Calculated properties

With r2SCAN meta-GGA, we obtain for the (0001) Al1 Bi2 Rh3 surface (space group P6_3/mcm, No. 193) a surface formation energy of 0.71 J m-2. With r²SCAN+rVV10, we obtain for the (0001) Po1 Se3 surface (space group P-3m1, No. 164) a surface formation energy of 0.17 J m-2. With HSE06 hybrid DFT, we obtain for Nowotny–Juza LiMgAs a calculated minimum direct band gap of 2.50 eV, a calculated band gap with SOC of 1.84 eV, a density of 3.01 g/cm³ and a signed distance to the hull of all other phases (positive above) of -85 meV per atom. With r²SCAN+U, we obtain for O25 Ta9 V1 (space group I-4, No. 82) a formation energy of -3.13 eV/atom. Calculations on SrLa2Se2S2 (space group I212121) with HSE06 hybrid DFT yield a magnetic moment per atom of 0.00 μB/atom. With Boltzmann equation in PET-MAD, on a structure that the potential relaxed and DFT didn't, we obtain for lithium barium hydride (space group Pm-3m, No. 221) (temperature: 300) an off-diagonal share of the lattice thermal conductivity at room temperature in an MLIP-based BTE calculation of 2.74 %, a 4ph share of the total scattering rate of heat-carrying phonons at room temperature (phonon BTE with an ML potential) of 24.6 %, a phonon MFP at 50% of cumulative κ_L at room temperature from the Boltzmann transport equation with an MLIP of 111.3 nm, a κ_lat (a axis, 300 K, MLIP-BTE) of 6.81 W m⁻¹ K⁻¹, a κ_L along b at room temperature (BTE, MLIP) of 6.81 W m⁻¹ K⁻¹ and a c-axis lattice thermal conductivity at room temperature from the Boltzmann transport equation with a machine-learned potential of 6.81 W m⁻¹ K⁻¹. With r2SCAN meta-GGA, we obtain for the (110) half-Heusler LiCaP surface (space group F-43m, No. 216) an IP of 4.08 eV. Calculations on In1 La3 Po6 (space group Cmc2_1, No. 36) (temperature: 300) with r2SCAN meta-GGA yield a lattice contribution to the c-axis thermal conductivity at room temperature from Boltzmann transport theory at the r2SCAN level of 0.97 W m⁻¹ K⁻¹. Calculations on Cu9Cd3GeSb3S13 (space group R3) with HSE06 hybrid DFT yield a formation energy of -0.42 eV/atom. Calculations on Cu2 O11 Ta4 (space group P2_12_12_1, No. 19) with r²SCAN+U yield a magnetic moment per atom of 0.00 μB/atom. With r2SCAN meta-GGA, we obtain for Eu1 S6 Ta2 W1 (space group Amm2, No. 38) a formation energy of -1.43 eV/atom. Experiment gives ZrSe2 (P-3m1) a smallest direct gap of 1.61 eV. Calculations on zirconium diselenide (space group Fd-3m, No. 227) with HSE06 hybrid DFT yield a calculated minimum direct band gap of 0.57 eV. Experimentally, GaN (P63mc) has a hole mass of 0.8 m_e (wurtzite, approximate). Calculations on gallium nitride with HSE06 with spin-orbit coupling where it matters, averaged at 300 K, over all directions yield a HSE06 mean hole effective mass m_h* of 1.48 m₀. With r2SCAN meta-GGA, we obtain for the (100) Er1 Li5 O4 surface (space group P2/c, No. 13) (remark: 4f levels left out) an IP of 4.10 eV. With strained cells' stresses (r²SCAN+rVV10), we obtain for MgSb2I2 (space group R3m) (temperature: 600, bands: hse06, carriers: electrons, doping: 19) a longitudinal modulus used as AMSET input of 34 GPa. Calculations on tetraarsenic trisulfide (space group P2_13, No. 198) (temperature: 600, bands: hse06, doping: 21) with Boltzmann transport at a constant relaxation time (r²SCAN's bands fitted to HSE06's, with spin-orbit coupling) yield a S (p-type, 10²¹ cm⁻³, 600 K, constant τ) of 179 uV/K, a hole transport effective mass at 600 K and a carrier density of 10²¹ cm⁻³ of 13.36 m₀, a p-type Fermi surface complexity factor N_v*K* (10²¹ cm⁻³, 600 K) of 0.2, a maximum p-type power factor at 600 K (τ = 10 fs) of 6.8 μW/(cm K²), a (S²σ)_max for hole doping along the highest-PF axis (CRTA, τ = 10 fs, T = 600 K) of 6.8 μW/(cm K²) and a ratio of the maximum p-type power factor along the best axis to the worst-axis power factor at the same carrier concentration and 600 K of 1.0.